Calculations on V2Nb2O7 (C2/m) with PET-OMat-S (machine-learned potential) yield a wavenumber of the lowest-lying optical phonon at the Brillouin zone centre (negative if imaginary) of 66.92 cm-1.

As measured, Ge3N4 (Fd-3m) has a refractive index of 2.4 (Brillouin scattering combined with laser ultrasonics). With DFT (PBEsol), we obtain for gamma-Ge3N4 (Fd-3m) an onset energy of strong light absorption (abs. coeff. 10/μm) of 3.752 eV, a R at 589 nm of 22.39 %, an index of refraction n for 589 nm light of 2.796, a k (589 nm) of 0.003, an index of refraction n for 193 nm light of 3.279 and a k (193 nm) of 1.423.